1. AlB2P2As (Imm2), -2% uniaxial strain along [010]: HSE06@PBE (remark: doubtful: the step to a band edge, which was taken from another method's bands, may not hold here) calculated E_g 1.0 eV
2. GaAuSSe (P6̄m2): HSE06 calculated E_g 0.0 eV
3. Hf₂SSe₃, freestanding sheet: PBEsol calculated E_g 0.6 eV
4. TiNi austenite: rSCAN calculated E_g 0.0 eV [experiment: band gap 0 eV (austenite, metallic, no gap)]
5. half-Heusler BiNiLu (F4̄3m): HSE06 calculated E_g 0.2 eV
6. MoSTe (R3m): rVV10 calculated E_g 0.4 eV
7. SnSiGe2 (R3m): LAK (remark: doubtful: so small a gap may close between the k-points) calculated E_g 0.1 eV
8. BaSrZr2O6 (P4/mmm), at 1.5 GPa: LDA (VWN) calculated E_g 3.2 eV
9. K₂IBr (P4/mmm): HSE06 calculated E_g 5.2 eV
10. In6NSb5 (P-4m2): r2SCAN calculated E_g 0.0 eV
11. BAl₂P₃ (P3m1): vdW-DF-C09 calculated E_g 0.9 eV
12. NbTa₃O₁₀ (Pm), biaxially strained by -1.2% in the (001) plane: PBE0@PBE calculated E_g 4.6 eV
13. Al₂PAs (P3m1): GW (G0W0 from PBE) calculated E_g 2.3 eV
14. fluorite-type SrCl2 (Fm-3m): GW (G0W0 from PBE) calculated E_g 7.7 eV [experiment: band gap 7.5 eV]
15. FeCO₃ (R3̄c), at 5 GPa: PBEsol calculated E_g 0.0 eV
16. cubic TiBaO₃ (Pm3̄m), biaxially strained by +1.2% in the (001) plane: GW (G0W0 from LDA) calculated E_g 3.0 eV [experiment: unstrained TiBaO3 (Pm-3m): band gap 3.41 eV (thermal gap from high-temperature equilibrium conductivity (above 600 C), conductivity minimum vs PO2)]
17. Ti₂SnBa₃O₉ (P4/mmm): PBE calculated E_g 1.7 eV
18. ZnTe (F4̄3m), biaxially strained by +1.2% in the (001) plane: r2SCAN calculated E_g 1.7 eV [experiment: unstrained ZnTe (zincblende, F-43m): band gap 2.3 eV]
19. hexagonal LiI: rSCAN calculated E_g 4.9 eV [experiment: LiI (P63mc): optical gap 6.12 eV (film, exciton spectrum)]
20. WSnS₃Se (P3m1): HSE06 calculated E_g 0.0 eV
21. greenockite (CdS), at 1 GPa: HSE06@PBE calculated E_g 2.0 eV [experiment: CdS (P63mc) at ambient pressure: band gap 2.42 eV (bulk)]
22. TiNbMo2 (C2/m), +3% shear strain between [001] and [010]: LDA calculated E_g 0.0 eV
23. Cd2AsBr (P3m1): HSEsol calculated E_g 0.0 eV
24. willemite-II Si₃N₄, at 15 GPa: PBE calculated E_g 4.2 eV [experiment: Si3N4 (amorphous) at ambient pressure: band gap 5.0 eV (approximate value)]
25. ideal β-cristobalite GeO₂: GLLB-SC calculated E_g 5.8 eV [experiment: GeO2 (rutile, P42/mnm): band gap 4.6 eV]
26. VZrNbN₃ (Fmm2): PBE calculated E_g 0.0 eV
27. CrI2, sheet: revPBE calculated E_g 0.5 eV
28. CuAu-ordered Ga₂SbAs (P4̄m2), +1% biaxial strain in (001), no Poisson relaxation: PBE calculated E_g 0.0 eV [experiment: unstrained GaAs0.5Sb0.5 (alloy, F-43m): band gap 0.81 eV]
29. AuAlS2 (P-3m1): HSE06 calculated E_g 1.4 eV
30. Sn₄S₇Te (R3m), biaxially strained by +2% in the (0001) plane: PBEsol calculated E_g 0.3 eV
31. TiZrBa₂O₆ (Fm3̄m): PBEsol calculated E_g 2.3 eV [experiment: TiZrBa2O6 (alloy, Pm-3m): band gap 3.3 eV (diffuse reflectance)]
32. Ti₂LaKO₆ (Amm2), biaxially strained by +0.5% in the (001) plane: HSE06 calculated E_g 3.4 eV